DFT results

DFT (PBE) predicts that MoPt2-type VPt2 (Immm) (+2.4% biaxial strain in the (100) plane) has a calculated energy band gap of 0.00 eV.

DFT (PBE) gives 2H-Si a calculated energy band gap of 0.72 eV. Experimentally, it has a band gap of 1.2 eV (4-layer polytype, optical transmission).

GW (G0W0@PBE) predicts that H2CdO2 (P3m1) has a calculated energy band gap of 2.76 eV. In experiments on H2CdO2 (P-3m1), the band gap is 4.45 eV (nanostructure, 40 nm, optical absorption).

GW (G0W0@PBE) predicts that NaNbO3 (P4mm) has a calculated energy band gap of 3.03 eV. In the lab, NaNbO3 (Pbcm) shows a band gap of 3.4 eV (approximate typical value).